At the r2SCAN level, NiHf3S6 (space group No. 12) shows a calculated E_gap of 0.4 eV.

According to r2SCAN, KIr2O4 (space group No. 59) has a bulk modulus of 83 GPa.

At the r2SCAN level, Si2As2H7 (space group No. 2) shows a clamped-ion permittivity ε∞ computed with the r2SCAN functional of 3.61.

At the r2SCAN level, NaNiAl2 (space group Cmcm) shows a ΔEf of -0.2 eV atom⁻¹.

According to HSE06, Gd2NH3 (space group Pn-3m) has a calculated minimum direct energy gap of 0.63 eV and a calculated Eg (with SOC) of 0.55 eV.

According to r2SCAN, a neutral O vacancy (V_O) in Sc3InO6 (space group No. 146) has a net moment change per monovacancy (ΔM_vac) of 0.00 μ_B.

At the PBEsol level, CuHf3S6 (space group No. 157) shows a cell volume per atom of 20 Å³ per atom.

According to r2SCAN, V3Ni10Zn (space group No. 12) has a G-modulus of 99 GPa and a Young modulus of 259 GPa.

At the a hybrid's calculation of manganese's light (HSE06 ΔSCF on r²SCAN+U's structure, scaled to measurement) level, Sr3In2Ge3O12 garnet shows a photon energy of Mn(II) emission of 2.26 eV.

At the r²SCAN+rVV10 level, CsKSi2 (space group I41/acd) shows a G-modulus of 7 GPa and a Young modulus of 18 GPa.

At the r²SCAN+rVV10 level, NaRaBiTe3 (space group No. 63) shows a magnetic moment of 0.0 μ_B/atom.

At the r2SCAN level, cubic SrMnO3 shows a magnetic moment of 0.0 μ_B/atom.

According to r2SCAN, the (100) surface plane of TaPd2 (space group No. 63) has a WF of 4.8 eV.

At the r2SCAN level, Ni2GaBi (space group P4/nmm) shows a cell volume per atom of 17 Å³ per atom.

According to r2SCAN, the (010) surface plane of Mo3GaSi5 (space group No. 42) has a r²SCAN adsorption energy of H of -0.19 eV.

At the r²SCAN+rVV10 level, Ca2TiO4 (space group No. 139) shows a G-modulus of 93 GPa and a Young modulus of 234 GPa.